DFT results

According to SevenNet-l3i5 (machine-learned potential), KBrF$_6$ (#148) (remark: without LO-TO splitting) has a top zone-centre optical mode of 565 1/cm. Experiment gives KBrF6 (R-3) a highest zone-centre phonon of 566 cm⁻¹ (powder, Raman spectroscopy at room temperature).
At the PET-MAD-S 1.6 (machine-learned potential) level, Al$_2$NP (#156) (remark: without LO-TO splitting) shows a top zone-centre optical mode of 668 1/cm.
According to r²SCAN, TiCaO$_3$ (#148) (remark: without LO-TO splitting) has a top zone-centre optical mode of 704 1/cm.
At the SevenNet-l3i5 (machine-learned potential) level, GaIn$_5$N$_6$ (#146) (remark: without LO-TO splitting) shows a top zone-centre optical mode of 568 1/cm.
According to GGA-PBE, YScN$_2$ (#123) (remark: without LO-TO splitting) has a top zone-centre optical mode of 515 1/cm.
According to PBE+D3, ordered In$_{0.5}$Ga$_{0.5}$Sb (#156) (+2% axial strain along [11$\bar{2}$0] at fixed cross-section) (remark: without LO-TO splitting) has a top zone-centre optical mode of 215 1/cm.
According to PBE+D3, ordered Cd$_{0.5}$Hg$_{0.5}$Se (#156) (remark: without LO-TO splitting) has a top zone-centre optical mode of 181 1/cm.
At the LDA level, zinc-blende TaN (remark: doubtful; without LO-TO splitting) shows a top zone-centre optical mode of 446 1/cm.